1. NaLi2CuO2 in I4mm: SevenNet-l3i5 (machine-learned potential) mean atomic volume 12 Å3/atom
2. LaH3 in Fm-3m, +0.5% uniaxial strain along [110]: PBE mean atomic volume 11 Å3/atom
3. xifengite (Fe5Si3): LDA net magnetic moment μ 1.0 μB/atom; vs measured: saturation moment per atom 0.606 μB (D8_8 (Mn5Si3 type), 0 K)
4. Mn2OSe in R-3m: PBEsol (remark: doubtful) heat of formation -0.7 eV/atom
5. Si3N2O3 in Cmc2_1, on the lattice of Ge3N2O3: PBEsol theoretical Eg 2.9 eV
6. wurtzite CdTe in P63mc: HSE06@PBE theoretical minimum direct energy gap 1.484 eV; vs measured: CdTe (wurtzite, P63mc): band gap 1.53 eV (nanostructure, micro-photoluminescence)
7. Cr2MnSb3 in P-3m1: LDA (VWN) net magnetic moment μ 1.3 μB/atom
8. barium cadmium tantalate in P-3m1, +1.5% biaxial strain in the (0001) plane: PBE theoretical Eg 3.4 eV
9. GdV6Ge4Si2 in P6/mmm: PBE+U net magnetic moment μ 0.5 μB/atom
10. NaAlSiO4 in P6_3: PBE CBM effective mass 0.51 mₑ
11. ordered Sr0.5Ca0.5SnO3 in P4/mmm: SevenNet-0 (machine-learned potential) C44 66.63 GPa, Voigt-Reuss-Hill Poisson ratio ν_VRH 0.268, isotropic aggregate VP 6.650 km s⁻¹, transverse wave speed cT in a polycrystalline solid 3.746 km s⁻¹, Debye temperature from elastic constants 518.9 K
12. La2FeAlO6 in R-3: vdW-DF-cx (remark: doubtful: it includes the strain energy of another functional's geometry) heat of formation -3.0 eV/atom
13. ScCdGe in P6_3mc: r2SCAN DOS within ~0.2 eV of EF 0.383 states/eV per atom
14. TlTi5S8 in C2/m, -1.2% biaxial strain in the (001) plane: PBEsol theoretical Eg 0.0 eV
15. ordered SnS1.5Se0.5 in P3m1, on the lattice of W2S3Se: rev-vdW-DF2 DOS within ~0.2 eV of EF 0.478 states/eV per atom
16. ordered Ge0.375Si0.625 in P3m1, -3% biaxial strain in the (0001) plane: LDA mean atomic volume 19 Å3/atom
17. CdSnO2 in P4mm: LDA theoretical Eg 0.3 eV
18. ruthenium monosilicide in Fm-3m: LDA (remark: doubtful) DOS within ~0.2 eV of EF 0.256 states/eV per atom, mean Fermi velocity ⟨vF⟩ 2.925 10⁵ m/s
19. Sr2HfZrO6 in P4/mmm: r2SCAN CBM effective mass 0.52 mₑ
20. BaPbHf2O6 in Pmm2: PBE0@PBE theoretical Eg 5.7 eV
21. ScBiO2Te in I4mm, -3% biaxial strain in the (110) plane, other dimensions held: PET-OMAD-S (machine-learned potential) total energy per atom referenced to zero strain 22.11 meV per atom, direction-averaged in-plane stress σip (positive for tension) -7.101 GPa
22. AlMoN2 in R-3m: LDA (remark: doubtful: it includes the strain energy of another functional's geometry) heat of formation -1.1 eV/atom
23. MgZn2O3 in P3m1: CHGNet 0.3.0 (machine-learned potential) mean atomic volume 12 Å3/atom
24. Ti4Si3Ge in P2/m: PBE mean atomic volume 15 Å3/atom